First-principles data

| formula | space group | theory | result | measured |
|---|---|---|---|---|
| L12 Ni₃Fe | - | LAK | unit cell dimension a 3.590 Å | a = 3.54 Å (L1_2) |
| TlSe-type InTlSe₂ | - | rev-vdW-DF2 | incompressibility 28 GPa | - |
| C15 LaRh2 | Fd-3m | optB86b-vdW | V/N 18.5 Å^3/atom | volume 18.63 Å³/atom (diffraction) |
| garnet-type Al₂Co₃Si₃O₁₂ | - | DFT-PBEsol | effective isotropic shear modulus μ 85.9 GPa; polycrystalline Young's modulus E 222 GPa; Poisson coefficient ν in the isotropic approximation 0.294; single-crystal elastic constant C11 298 GPa; single-crystal elastic constant C12 120 GPa; single-crystal elastic constant C13 120 GPa | - |